optB86b-vdW run on 3R-MoSSe (R3m), 2D form, 1 layer (remark: doubtful) finished: ionization potential = 6.16 eV
LDA run on MgCdZn4O6 (Cm) (remark: doubtful: it includes the strain energy of another functional's geometry) finished: energy of formation = -1.81 eV per atom
PBE run on LuIn3(111) surface (Pm-3m), 5.2 Å film (remark: doubtful) finished: density of states within about 0.2 eV of the Fermi level = 0.795 states/eV per atom
rev-vdW-DF2 run on TaWSe2Te2 (P3m1), neutral Se vacancy (next to 3 W), 24-atom cell (remark: doubtful: the cells may differ in a second way, such as a distortion that only some of them made, so their differences needn't come from the stated change) finished: density of states within about 0.4 eV of the Fermi level = 0.488 states/eV per atom
r²SCAN+D3(BJ) run on ordered Na0.5Li0.5C (Imm2) finished: computed band gap = 3.78 eV
PBE run on CsMn2P2 (I4/mmm) finished: lattice constant a = 3.818 Å, lattice constant c = 14.81 Å, density = 4.686 g/cm³, mean distance to the nearest neighbour = 2.554 Å, shortest distance between two atoms = 2.280 Å [expt.: a = 4.095, c = 14.204 Å (298 K, X-ray powder diffraction)]
r2SCAN run on HfSnO4 (I41md), (110) surface, 9.6 Å film finished: ionization potential = 8.16 eV
optB86b-vdW run on nickel monosilicide(100) surface (Pmmn), 17.7 Å film (remark: doubtful: it includes the strain energy of another functional's geometry) finished: surface energy = 1.79 J/m²